Compound, Space group, Functional, Enthalpy of formation [eV/atom], experiment
niobium arsenide, "I4₁md, No. 109", DFT (r2SCAN), -0.79, -
α-GaO(OH), Pnma, DFT (r2SCAN), -1.72, "formation enthalpy = -705.1 kJ/mol (powder, from solubility measurements and heat-capacity entropy)"